Simulation summary

r²SCAN+rVV10 run on triclinic MgP4 (P-1, No. 2), arsenic incorporated on the phosphorus sublattice (As_P) (4-fold site), 1 out of 24 finished: calculated widest gap near the Fermi level = 0.697 eV, calculated gap between filled and empty levels = 0.697 eV
HSE06 hybrid DFT run on Cd3STe2 (P3m1) finished: calculated widest gap near the Fermi level = 0.960 eV, calculated gap between filled and empty levels = 0.960 eV
r²SCAN-L run on cubic Cs2CaMnF6 (Fm-3m, No. 225) finished: calculated widest gap near the Fermi level = 3.360 eV, calculated gap between filled and empty levels = 3.360 eV
r2SCAN meta-GGA run on orthorhombic LiH2AsOF6 (Imma, No. 74), manganese incorporated on the lithium sublattice (Mn_Li), 1 out of 4 (remark: doubtful) finished: calculated widest gap near the Fermi level = 0.916 eV
r2SCAN meta-GGA run on monoclinic Zn4In4PO9 (Cm, No. 8), short dopant–dopant distance finished: calculated widest gap near the Fermi level = 0.263 eV, calculated gap between filled and empty levels = 0.263 eV
HSE06 hybrid DFT run on Ba2AlTaO6 (Fm-3m) finished: calculated widest gap near the Fermi level = 5.176 eV, calculated gap between filled and empty levels = 5.176 eV
HSE06 hybrid DFT run on triclinic LiH3Se2O6 (P1, No. 1), neutral selenium self-interstitial (Se_i), supercell size: 72 atoms finished: calculated widest gap near the Fermi level = 4.307 eV, calculated gap between filled and empty levels = 4.307 eV; vs measured: undoped LiH3Se2O6 (Pc): optical gap = 4.9 eV (single crystal, 293 K, optical absorption edge)
ωB97X run on triclinic Cs2BaCd2Te4 (P-1, No. 2) finished: calculated widest gap near the Fermi level = 6.281 eV, calculated gap between filled and empty levels = 6.281 eV
r2SCAN meta-GGA run on monoclinic CaAlSiN3 (P21, No. 4), neutral oxygen in an interstitial position (O_i), supercell size: 36 atoms finished: calculated widest gap near the Fermi level = 4.114 eV, calculated gap between filled and empty levels = 4.114 eV; vs measured: undoped CaAlSiN3 (Cmc21): optical gap = 5.3 eV (powder, absorption edge, approximate, diffuse reflection)
vdW-DF3-opt1 run on rhombohedral GaAlS3 (R32, No. 155), selenium incorporated on the sulfur sublattice (Se_S) (site 1 of 2), 1 out of 24 finished: calculated widest gap near the Fermi level = 1.223 eV, calculated gap between filled and empty levels = 1.223 eV
HSE06 hybrid DFT run on monoclinic Si2GeN4 (P21/m, No. 11), neutral silicon vacancy defect (Vac_Si) (site 2 of 2), supercell size: 28 atoms finished: calculated widest gap near the Fermi level = 2.759 eV, calculated gap between filled and empty levels = 0.000 eV, net spin moment of the cell = 4 μB, largest spin moment on one atom = 0.677 μB
r²SCAN-L run on tetragonal Cd3SnSe4 (I-42m, No. 121), indium incorporated on the tin sublattice (In_Sn), 1 out of 4 finished: calculated widest gap near the Fermi level = 0.301 eV, calculated gap between filled and empty levels = 0.000 eV
HSE06 hybrid DFT run on delafossite CuGaO2 (R-3m) finished: calculated widest gap near the Fermi level = 2.417 eV, calculated gap between filled and empty levels = 2.417 eV; vs measured: band gap = 2.55 eV (powder, optical absorption)
r2SCAN meta-GGA run on LiMnO2 (Fddd), neutral O interstitial, 32-atom cell finished: calculated widest gap near the Fermi level = 1.555 eV, calculated gap between filled and empty levels = 1.555 eV
DD-r²SCANH run on cubic Li3TaO4 (I-43m, No. 217) finished: calculated widest gap near the Fermi level = 7.204 eV, calculated gap between filled and empty levels = 7.204 eV; vs measured: Li3TaO4 (alloy, Fm-3m): band gap = 4.65 eV
SG4 run on IrSnSe (P21/c), In substituting for Sn, 1 in 12 finished: calculated widest gap near the Fermi level = 0.409 eV, calculated gap between filled and empty levels = 0.000 eV
DFT (PBEsol) run on rhombohedral CsMnCl3 (R3m, No. 160), indium incorporated on the manganese sublattice (In_Mn) (site 2 of 3), 1 out of 6 (remark: doubtful: the moment doesn't fit the electron count, so bands are partly filled on this k-mesh) finished: calculated widest gap near the Fermi level = 0.461 eV, calculated gap between filled and empty levels = 0.000 eV
HSE06 hybrid DFT run on monoclinic Ag2HgGeS3Te (Cm, No. 8), phosphorus incorporated on the tellurium sublattice (P_Te), 1 out of 4 (remark: doubtful: a hybrid seldom loses a moment, so this one has probably kept a false state from its start) finished: calculated widest gap near the Fermi level = 0.702 eV, calculated gap between filled and empty levels = 0.000 eV, net spin moment of the cell = 0.000 μB, largest spin moment on one atom = 0.000 μB
HSE06 hybrid DFT run on cubic K2HfTeO6 (Fm-3m, No. 225) finished: calculated widest gap near the Fermi level = 4.365 eV, calculated gap between filled and empty levels = 4.365 eV
r²SCAN+D3(BJ) run on fergusonite YNbO4 (C2/c), La substituting for Y, 1 in 8 finished: calculated widest gap near the Fermi level = 4.157 eV, calculated gap between filled and empty levels = 4.157 eV; vs measured: undoped YNbO4 (C2/c): band gap = 4.1 eV (powder, absorption edge and luminescence excitation)
DFT (PBEsol) run on monoclinic Cu2ZnSiS2Se2 (C2, No. 5) finished: calculated widest gap near the Fermi level = 0.811 eV, calculated gap between filled and empty levels = 0.811 eV
AK13 run on Mg3CdZn2Te6 (Cm), neutral Mg vacancy (site 1 of 3), 36-atom cell finished: calculated widest gap near the Fermi level = 2.551 eV, calculated gap between filled and empty levels = 0.000 eV
DD-PBE0 run on tetragonal PbTiO3 (P4mm), Pt substituting for Pb, 1 in 6 finished: calculated widest gap near the Fermi level = 3.186 eV, calculated gap between filled and empty levels = 3.186 eV
SOGGA11-X run on rhombohedral CdCN2 (R-3m, No. 166) finished: calculated widest gap near the Fermi level = 5.334 eV, calculated gap between filled and empty levels = 5.334 eV